DFT results

Q: What does LC-ωPBE give for a substitutional Sc impurity at the Cd site (Sc$_\text{Cd}$) in tetragonal copper cadmium germanium selenide (1/5 substitution)?
A: The calculated largest energy gap near the Fermi level is 4.465 eV, the calculated energy separation between the highest filled and lowest empty states is 4.465 eV, the net spin magnetization integrated over the cell is 1 μ_B and the largest local magnetic moment (spin contribution) is 0.643 μ_B.
When undoped Cu2CdGeSe4 (I-42m) is measured, the band gap is 1.29 eV (300 K).

Q: What does HSE give for a substitutional N impurity at the O site (N$_\text{O}$) (3-fold site) in CaH$_2$PbO$_2$Br$_2$ (Cm) (1/8 substitution) (remark: doubtful)?
A: The calculated largest energy gap near the Fermi level is 2.110 eV.

Q: What does HSE give for In$_2$Ga$_4$N$_5$As (P3)?
A: The calculated largest energy gap near the Fermi level is 1.712 eV and the calculated energy separation between the highest filled and lowest empty states is 1.712 eV.

Q: What does DD-r2SCANH give for Cd substituting for Ag in AgCNS (Pnnm) (1 in 8)?
A: The calculated largest energy gap near the Fermi level is 1.848 eV, the calculated energy separation between the highest filled and lowest empty states is 1.817 eV, the net spin magnetization integrated over the cell is 1 μ_B and the largest local magnetic moment (spin contribution) is 0.248 μ_B.
In experiments on AgCNS (C2/c), the band gap is 3.4 eV (powder, nanostructure, diffuse reflectance).